mBJ gives KMgNiO6I (P312) (under biaxial strain of +3.6% in the (0001) plane, other dimensions fixed) a calculated E_gap of 3.9 eV.
HSEsol predicts that W2MoSi6 (C222) has a calculated E_gap of 0.4 eV.
PBE predicts that Pb3Si3P8 (P-6) (using the Ge3Si3P8 cell parameters) has a calculated E_gap of 0.0 eV.
LDA gives WMoS4 (P-6m2) a calculated E_gap of 0.7 eV. Experimentally, WMoS4 (alloy, P63/mmc) has a band gap of 1.4 eV (photoluminescence at ambient conditions).
HSE06 gives PbSiS4 (I-4) (using the GeSiS4 cell parameters) a calculated E_gap of 1.5 eV.
HSE06@PBE predicts that NaZn2BO3F2 (R-3c) (at 5 GPa) has a calculated E_gap of 5.0 eV.
LDA predicts that InBiS2 (P3m1) (on the lattice of AgBiS2) has a calculated E_gap of 0.0 eV.
rev-vdW-DF2 gives Sn2ZnO3 (P4mm) a calculated E_gap of 1.2 eV.
HSE06+D3(BJ) gives Sc3GaN4 (R-3m) (using the Sc3InN4 cell parameters) a calculated E_gap of 1.6 eV.
PBE gives InGaN2 (P-4m2) a calculated E_gap of 0.3 eV. In experiments on In0.5Ga0.5N (alloy, wurtzite, P63mc), the band gap is 1.75 eV (film, 295 K, optical absorption).
HSE06 gives an ultrathin sheet of WMoO6 a calculated E_gap of 1.1 eV.
GW (G0W0@PBE) gives hafnia (P4_2/nmc) ((001)-plane biaxial strain: +2.25%) a calculated E_gap of 6.0 eV. Experimentally, HfO2 (phase not stated) has a band gap of 6.0 eV (gate oxide).
HSE06@PBE gives magnesium metasilicate (R32) (uniaxial [1-100] strain of +2.4%) a calculated E_gap of 6.6 eV. Experimentally, unstrained MgSiO3 (enstatite, Pbca) has a band gap of 8.8 eV (300 K, normal-incidence specular reflectance).
PBE+D3(BJ) gives Ti2S2SeTe (P3m1) a calculated E_gap of 0.0 eV.
revTPSS gives Al7P3As2Sb2 (R3m) ((0001)-plane biaxial strain: -3%) a calculated E_gap of 0.0 eV.
PBEsol gives Pb3CdSeTe3 (Pmmm) (uniaxial [010] strain of -2.4%) a calculated E_gap of 0.0 eV.
GW (G0W0@PBE) gives wurtzite aluminum nitride (P6_3mc) (under biaxial strain of +1.6% in the (10-10) plane, other dimensions fixed) a calculated E_gap of 5.8 eV. In the lab, unstrained AlN (wurtzite, P63mc) shows a band gap of 6.2 eV (298 K).
HSE06 gives CuAu-type InGaAs2 ((001)-plane biaxial strain: +1.5%) a calculated E_gap of 0.3 eV. Measurements on Ga0.5In0.5As (alloy, F-43m) find a band gap of 0.72 eV (polycrystal, 300 K, direct, n = 5e16 to 2.5e18 cm-3, photoconductivity).
PBE0 predicts that Cu2ZnSnS3Se (P1) has a calculated E_gap of 1.9 eV.
GW (G0W0@PBE) gives MoSi2-type OsAl2 ((001)-plane biaxial strain: -0.8%) a calculated E_gap of 0.8 eV.
LDA predicts that Si3C (P-4m2) (+1.2% biaxial strain in the (001) plane) has a calculated E_gap of 0.0 eV.
GW (G0W0@PBEsol) predicts that K2IBr (P4/mmm) has a calculated E_gap of 5.2 eV.
PBE+D3(BJ) predicts that Al6As2PSb3 (Cm) (+0.75% shear strain between [100] and [010]) has a calculated E_gap of 0.4 eV.
PBEsol gives TaNb5N6 (Pmm2) (uniaxial [100] strain of -1%) a calculated E_gap of 0.0 eV.
LDA+SOC gives BST50 (P4mm) ((001)-plane biaxial strain: -1.6%) a calculated E_gap of 1.8 eV. In experiments on Ba0.5Sr0.5TiO3 (alloy, Pm-3m), the optical gap is 3.05 eV (film, spin-coated at 5500 rpm on Si(100), annealed 850 C, reflectance Tauc plot).
HSE06 predicts that WMoSeSTe2 (P3m1) (uniaxial [11-20] strain of -1.6%) has a calculated E_gap of 1.0 eV.
GW (G0W0@PBE) gives PTO (Amm2) a calculated E_gap of 4.0 eV.
PBEsol+U gives SrLaFe2O6 (R32) a calculated E_gap of 0.0 eV.
LDA (VWN) gives L12 PdCu3 (Pm-3m) (under biaxial strain of +2% in the (111) plane, other dimensions fixed) a calculated E_gap of 0.0 eV. When unstrained PdCu3 (Fm-3m) is measured, the band gap is 0 eV (a metal, no gap).
HSE06+D3(BJ) gives zinc-blende GaN (F-43m) a calculated E_gap of 2.8 eV. In the lab, it shows a band gap of 3.3 eV (zincblende, 0 K).
PBEsol0 predicts that tantalum nitride (I4_1md) (under biaxial strain of -1.5% in the (110) plane, other dimensions fixed) has a calculated E_gap of 1.5 eV. When unstrained TaN (ε, hexagonal, P-62m) is measured, the band gap is 0 eV (a metal, no gap).
r2SCAN predicts that MgZnO2 (P3m1) has a calculated E_gap of 3.0 eV. In experiments on Mg0.5Zn0.5O (alloy), the band gap is 4.5 eV (film).